| Crystal | Symmetry | System | Method | Remark | Result | observed |
|---|---|---|---|---|---|---|
| Ga2Al2AsN3 | Fmm2 | - | PBEsol | - | heat of formation -0.65 eV per atom | - |
| rock-salt MnO | Fm-3m | - | HSE03 | not the ground state | maximum local spin moment 4.557 μB | ordered moment = 5 μB (for Mn, neutron diffraction) |
| antifluorite Mg<sub>2</sub>Ge | Fm-3m | P = 1 GPa | r2SCAN | - | electron effective mass m* 0.24 mₑ | Mg2Ge (Fm-3m) at ambient pressure: electron mass = 0.18 m_e |
| Al2 Ba1 Mg3 Nb2 O12 | I4mm | - | HSE06@PBE | - | calculated direct band gap 3.028 eV | - |
| 4H-SiC | P6<sub>3</sub>mc | relaxed from P63mc polymorph 1 | GW (G₀W₀@PBE) | - | calculated VBM–CBM gap 3.07 eV | band gap = 3.23 eV (4H, indirect) |
| Ba4 Cr1 O8 Ta1 | Cmmm | - | PBE+U | - | total magnetic moment per atom 0.00 μB per atom | - |
| Cl3 Cs1 Sn1 | Pm-3m | same cell size and shape as CsSnBr<sub>3</sub> | PBEsol | - | calculated direct band gap 1.267 eV | unstrained Cl3 Cs1 Sn1 (cubic perovskite, Pm-3m): band gap = 2.83 eV (powder, 300 K, UV-visible diffuse reflectance) |
| FeCo9 | P-6m2 | +3% uniaxial strain along [1-100] | PBEsol | - | total magnetic moment per atom 1.69 μB per atom | - |
| wurtzite CdS | P6<sub>3</sub>mc | uniaxially strained by +2% along [11-20] | PBEsol | without LO-TO splitting | highest-frequency Γ mode without LO–TO splitting 296 cm^-1 | CdS (F-43m): highest zone-centre phonon = 246 cm⁻¹ (film, 4.1 nm, 100 K, in situ resonant Raman) |
| Ge5Si | Imm2 | -3% uniaxial strain along [100] | GFN1-xTB (tight binding) | - | calculated VBM–CBM gap 0.00 eV | - |
| Ge1 I2 P2 Zn2 | C2 | - | PET-OMat-S+D3(BJ) (machine-learned potential) | - | minimum optical phonon frequency ω<sub>min</sub> at the Γ point (imaginary modes negative) 55.11 cm^-1 | - |
| O4 Ru1 | C2/c | uniaxially strained by +1.6% along [001] | HSE06@PBE | - | calculated direct band gap 3.800 eV | - |
| Ag1 K1 O1 | F-43m | - | PBE | - | heat of formation -0.35 eV per atom | - |
| Hf1 S1 Se3 Ti1 | P3m1 | uniaxially strained by +1.5% along [11-20] | vdW-DF2 | doubtful | electronic density of states near the Fermi level (within about 0.2 eV) 0.127 states/eV per atom | - |
| Nb1 O5 Ta1 | Pm | uniaxially strained by -1% along [100] | PBEsol | - | a-axis lattice constant 3.802 Å; b 3.858 Å; length of lattice vector c 6.801 Å; crystal density 6.119 g/cm^3; average nearest-neighbor distance 1.922 Å; shortest bond length from Ta to its first coordination sphere 1.929 Å | - |
| Al1 Au1 Co1 Ru1 | Pmmm | P = 9 GPa | PBE | - | electronic density of states near the Fermi level (within about 0.2 eV) 1.016 states/eV per atom; average v<sub>F</sub> 2.433 10⁵ m/s; spin polarization near E<sub>F</sub> -51.80 %; maximum local spin moment 1.594 μB | - |